DFT results

Sn7S2Se2Te3 (R-3m) (+2.4% biaxial strain in the (0001) plane) was studied in PET-OMat-S (machine-learned potential), where its cell volume per atom equals 29.4 A^3/atom.
Within r2SCAN+rVV10, SnGeTe3 (P21/c) is found to have an effective mass of electrons of 0.31 m₀.
tetragonal AgYTe2 (I-42d, #122) was studied in PBEsol (remark: without LO-TO splitting), where its highest-frequency Γ mode without LO–TO splitting equals 183 1/cm.
Within HSE06, tetragonal Co2NiAl5 (I4mm, #107) (+2.4% uniaxial deformation along [100]) is found to have a density of states within about 0.2 eV of the Fermi energy of 0.309 states/eV per atom.
Within MACE-MPA-0 (machine-learned potential), orthorhombic Ta6MoW4Ni (Imm2, #44) is found to have a lowest zone-centre optic mode frequency (negative when imaginary) of 96.46 1/cm.
monoclinic Si6S5 (C2/m, #12) was studied in PET-OMat-S (machine-learned potential), where its lowest zone-centre optic mode frequency (negative when imaginary) equals -150.8 1/cm.
tetragonal Ta7Ni (I4/mmm, #139) was studied in PBEsol, where its density of states within about 0.2 eV of the Fermi energy equals 0.735 states/eV per atom.
Within PET-MAD-S 1.6+D3(BJ) (machine-learned potential), orthorhombic Rb2AgAuCl5F (Fmm2, #42) is found to have a lowest zone-centre optic mode frequency (negative when imaginary) of -53.83 1/cm.
YSbO4 (I41/amd) was studied in DD-r2SCANH, where its computed energy gap equals 5.36 eV.
Sr3V2O8 (C2) (-1.6% biaxial strain in the (001) plane) was studied in r2SCAN (remark: doubtful), where its effective mass of electrons equals 2.24 m₀.
Within PBEsol, HgMgSeTe (Pmn21) is found to have a harmonic average of the effective mass of holes over crystal directions of 0.398 m₀.
Within r2SCAN, tetragonal Cr4Al3 (I4/mmm, #139) (biaxially strained by +1.6% in the (001) plane, cell otherwise fixed) (remark: doubtful) is found to have a mean nearest-neighbor separation of 2.538 Å, a shortest Al nearest-neighbour distance of 2.635 Å and a distance from aluminum to the furthest atom in its first coordination sphere of 3.397 Å.
monoclinic Ta5W2 (C2/m, #12) was studied in MACE-MPA-0 (machine-learned potential) (remark: without LO-TO splitting), where its highest-frequency Γ mode without LO–TO splitting equals 168 1/cm.
Within rMS-RPBEl, HgSnZnSe3 (P3m1) is found to have a computed energy gap of 0.00 eV.
monoclinic BiSb3S2Se2Te2 (Cm, #8) was studied in r2SCAN+D3(BJ), where its cell volume per atom equals 28.6 A^3/atom.
monoclinic C6N6O3 (P2_1, #4) (biaxially strained by +2.25% in the (001) plane, cell otherwise fixed) was studied in HSE06+D3(BJ), where its computed energy gap equals 3.82 eV.
eta-AuSn4 (Ccce, #68) (Ccce (Ccca) before relaxation) was studied in PBEsol, where its cell volume per atom equals 24.9 A^3/atom. Measurements on AuSn4 (Aea2) find a volume of 24.84 Å³/atom (diffraction).
hexagonal Ba2CuAgSb2 (P-6m2, #187) (-1% uniaxial deformation along [11-20]) was studied in N12, where its energy relative to the unstrained structure equals 0.716 meV atom⁻¹ and its uniaxial stress (+ tensile, − compressive) equals -0.800 GPa.
Within M05-2X, monoclinic RbZn2Br5 (C2, #5) (lattice parameters set to RbZn2I5 values) is found to have a computed energy gap of 7.35 eV.
Within MS1, tetragonal Ir4Hg3Si (I4/mmm, #139) is found to have a ΔHf of 0.47 eV per atom.
Ga2TeS (P-3m1) was studied in HSE06+D3, where its unit-cell parameter a equals 3.839 Å, its c lattice constant equals 33.02 Å, its density equals 4.714 g cm⁻³, its mean nearest-neighbor separation equals 2.463 Å, its shortest S nearest-neighbour distance equals 2.407 Å and its distance from sulfur to the furthest atom in its first coordination sphere equals 2.408 Å.
Within PET-OMat-S (machine-learned potential), cubic WNi3 (Pm-3n, #223) (remark: without LO-TO splitting) is found to have a highest-frequency Γ mode without LO–TO splitting of 400 1/cm.
Within vdW-DF2, tetragonal Rb2GeBr2I2 (I4/mmm, #139) is found to have a harmonic average of the effective mass of holes over crystal directions of 0.228 m₀.
Within TASK, Si3H10Cl2N2O4 (P-1) (remark: doubtful) is found to have a harmonic average of the effective mass of holes over crystal directions of 4.774 m₀.